PET-OMat-S (machine-learned potential) run on La3Pb in Pm-3m finished: average volume per atom = 32.8 Å^3/atom
DFT (PBEsol) run on ordered Hf0.2Zr0.8O2 in R-3m finished: harmonic average of the effective mass of holes over crystal directions = 0.708 m_e
DFT-LDA run on α-Si3N4, under biaxial strain of -2.25% in the (0001) plane, other dimensions fixed finished: electron band mass = 0.66 m_e; vs lab value: Si3N4 (amorphous): electron mass 0.5 m_e (film, approximate value)
SevenNet-0 (machine-learned potential) run on TaNbMoP3 in R3, under biaxial strain of +1.6% in the (10-10) plane, other dimensions fixed finished: total energy per atom referenced to zero strain = 11.05 meV atom⁻¹, mean biaxial stress (tension positive) = 6.826 GPa
PET-OMat-S (machine-learned potential) run on CoNi3Al4 in P4/mmm, (001) plane strained biaxially by +0.75% finished: total energy per atom referenced to zero strain = 0.601 meV atom⁻¹, mean biaxial stress (tension positive) = 1.089 GPa
DFT (PBEsol) run on InAlGa3Sb5 in Pm finished: calculated E_gap = 0.00 eV
GLLB-SC run on YScO3 in P6_3/mmc, uniaxially strained by +1.6% along [1-100] finished: electron band mass = 1.02 m_e
HSE06@PBE run on monoclinic LiBO2 finished: calculated E_gap = 7.45 eV; vs lab value: optical gap 7.56 eV (vacuum-UV transmission cutoff)
PBE+D3(BJ) run on CdZnCl4 in C2/m finished: average volume per atom = 23.0 Å^3/atom
DFT (r2SCAN) run on NaSn2As2 in R-3m, under biaxial strain of +1.5% in the (0001) plane, other dimensions fixed finished: mean nearest-neighbour (NN) spacing = 2.792 angstrom, smallest first-neighbour distance of tin = 2.712 angstrom, maximum first-shell Sn–neighbour separation r_max = 2.712 angstrom
DFT (PBE) run on ordered W0.5Mo0.5N in P3m1, P3m1 ordered phase, 12% dissimilar pairs finished: average DOS within approximately ±0.4 eV of the Fermi level = 0.385 states/eV per atom
DFT (PBEsol) run on Bi2Te2Se, two-dimensional (2D) nanosheet, in-plane εxx = εyy = -0.75% finished: harmonic average of the effective mass of holes over crystal directions = 0.293 m_e
rev-vdW-DF2 run on Sr2TiSnO6 in P4/m, (110) plane strained biaxially by -2.25% finished: calculated lowest direct bandgap = 3.124 eV
optB88-vdW run on CoCrS2I2, two-dimensional (2D) nanosheet, lattice parameters set to CoCrS2Br2 values finished: vacuum work function = 5.24 eV
DFT (PBEsol) run on YLu3Ni4Sb4 in P-43m, at 9 GPa (remark: without LO-TO splitting) finished: highest-frequency Γ mode without LO–TO splitting = 251 1/cm
DFT (PBE) run on Ti8Al4CN3 in P2/m, (001) plane strained biaxially by +3% finished: cell parameter a = 5.379 angstrom, lattice parameter b = 3.106 angstrom, unit-cell parameter c = 13.41 angstrom, volumetric mass density = 4.039 g/cm3, mean nearest-neighbour (NN) spacing = 2.298 angstrom, smallest first-neighbour distance of nitrogen = 2.111 angstrom